First-principles data

At the vdW-DF-C09 level, Ba₂Rh₂Zn (space group R3̄m) (+1.6% (101̄0) biaxial strain) shows a computed energy band gap of 0.00 eV.
According to mBJ, ordered Ti₀.₂₅Zr₀.₇₅SSe (space group P3m1) has a computed energy band gap of 0.75 eV.
According to r²SCAN, MnCr₂SiSe₆ (space group R3) (+1% (0001) biaxial strain) has a computed energy band gap of 0.19 eV.
According to rVV10, C16H11BrO (space group P21/c) has a computed energy band gap of 1.80 eV.
At the PBEsol level, Cr₃Re₄ (space group I4/mmm) shows a computed energy band gap of 0.00 eV.
At the PBEsol level, Sr2Fe3O5 (space group Cmmm) shows a computed energy band gap of 0.00 eV.
At the HSE06 level, LiNbIrAl (space group P4̄2m) (+0.8% (100) biaxial strain) shows a computed energy band gap of 0.00 eV.
According to LDA, NaHg₂GaS₄ (space group I4̄2m) (+0.75% (001) biaxial strain) has a computed energy band gap of 0.77 eV.
According to r²SCAN, akermanite Ca₂MgSi₂O₇ has a computed energy band gap of 5.20 eV. When Ca2MgSi2O7 (P-421m) is measured, the optical gap is 7.0 eV (roughly, between 10 K and room temperature, from the excitation spectra of Eu²⁺).
According to HSE06+D3(BJ), In₂GaTe₂S (space group P4mm) (P = 4 GPa) has a computed energy band gap of 0.00 eV.
According to PBE0@PBE, Y₂HfO₅ (space group Cmcm) has a computed energy band gap of 6.63 eV.
At the HSE06 level, CrSi (space group P2₁3) shows a computed energy band gap of 0.00 eV. As measured, CrSi (P213) has a band gap of 0 eV (metallic, no gap).